Computed values

CuPt-ordered In₀.₅Ga₀.₅P (R3m), (0001) in-plane biaxial strain of +3%; GGA-PBEsol; volume 23.7 Å³ per atom
Hf₃S₄Se₂ (Cm), (010) in-plane biaxial strain of -0.5%; SevenNet-0+D3(BJ) (machine-learned potential); volume 22.0 Å³ per atom
antifluorite Na₂Te; MACE-MPA-0+D3(BJ) (machine-learned potential); volume 30.4 Å³ per atom [measured: volume = 32.42 Å³/atom (diffraction)]
lithium iron molybdenum oxide (LiFeMo₂O₈) (P1̄); PBE+U; volume 14.1 Å³ per atom [measured: volume = 13.14 Å³/atom (173 K, diffraction)]
niobium tungsten molybdenum sulfide (NbWMo₂S₈) (Cm), under uniaxial strain of -1.2% in the [010] direction; GFN1-xTB (tight binding); volume 16.8 Å³ per atom
KTl2Bi (Fm-3m); SevenNet-0 (machine-learned potential); volume 34.1 Å³ per atom
ordered Sn₀.₅Si₀.₅O₂ (P2₁/c); rigid-ion Morse (force field); volume 10.1 Å³ per atom
spinel CdGa₂O₄, (001) in-plane biaxial strain of +0.5%; GGA-PBEsol; volume 11.5 Å³ per atom
ordered Hf₀.₇₅Ti₀.₂₅C (Cmmm); GGA-PBE; volume 12.0 Å³ per atom
CrSBr (Pmmn), at 2 GPa; rev-vdW-DF2; volume 20.6 Å³ per atom
strontium thallium manganese oxide (SrTlMnO₃) (Cmce); PBE+U; volume 16.9 Å³ per atom
CMg₂OSr (P3m1); PBEsol+D3(BJ); volume 14.9 Å³ per atom